Simulation summary

| compound | symmetry | case | theory | remark | result | experimental value |
|---|---|---|---|---|---|---|
| Ni2CuSn | Ama2 | +1.2% biaxial strain in the (001) plane | DFT-PBE | - | average DOS within approximately ±0.2 eV of the Fermi level 0.602 states/eV per atom | - |
| InGaPSb | P3m1 | +2.4% (0001) biaxial strain, out-of-plane dimension fixed | PET-OMat-S (machine-learned potential) | - | energy relative to the unstrained structure 11.83 meV atom⁻¹; average in-plane stress (σxx + σyy)/2 (tensile > 0) 2.641 GPa | - |
| Bi2Te3 (bismuth telluride) | R-3m | - | GFN1-xTB (tight binding) | without LO-TO splitting | highest phonon wavenumber at q = 0 (without LO–TO splitting) 176 cm-1 | highest zone-centre phonon 134 cm⁻¹ (tetradymite, Raman spectroscopy) |
| HfNbN2 | P4/mmm | - | PET-OMat-S (machine-learned potential) | - | elastic modulus C44 64.95 GPa; VRH Poisson's ratio 0.321; polycrystalline longitudinal sound velocity 6.181 km/s; vt (polycrystal) 3.175 km/s; Debye temperature from elastic wave velocities 471.2 K | - |
| Mg6SSe3Te2 | P3m1 | - | PBEsol+D3(BJ) | - | computed E_gap 1.52 eV | - |
| Ru (ruthenium) | - | pressure: 4 GPa | MACE-MPA-0 (machine-learned potential) | - | mean atomic volume 13.7 Å³/atom | Ru (P63/mmc) at ambient pressure: volume 13.55 Å³/atom (diffraction) |
| B2 PdAl | - | under biaxial strain of +0.5% in the (110) plane | DFT-PBE | - | average DOS within approximately ±0.2 eV of the Fermi level 0.322 states/eV per atom; Fermi-surface average of vF 10.39 10⁵ m/s; energy relative to the unstrained structure 0.544 meV atom⁻¹; average in-plane stress (σxx + σyy)/2 (tensile > 0) 1.238 GPa | - |
| SiTe2 (silicon ditelluride) | Ibam | - | r2SCAN+rVV10 | without LO-TO splitting | highest phonon wavenumber at q = 0 (without LO–TO splitting) 411 cm-1 | - |
| Hf3ZrTiN5 | Imm2 | -0.75% biaxial strain in the (001) plane | DFT-r2SCAN | - | mean atomic volume 11.2 Å³/atom | - |
| W7Ta | C2/m | - | DFT-PBEsol | - | average DOS within approximately ±0.2 eV of the Fermi level 0.388 states/eV per atom | - |
| Ga4TeSeS2 | Pm | - | DFT (LDA) | - | mean atomic volume 24.6 Å³/atom | - |
| Sr2TaSnO6 | P4/mmm | pressure: 5 GPa | PET-OMat-S (machine-learned potential) | - | mean atomic volume 13.9 Å³/atom | - |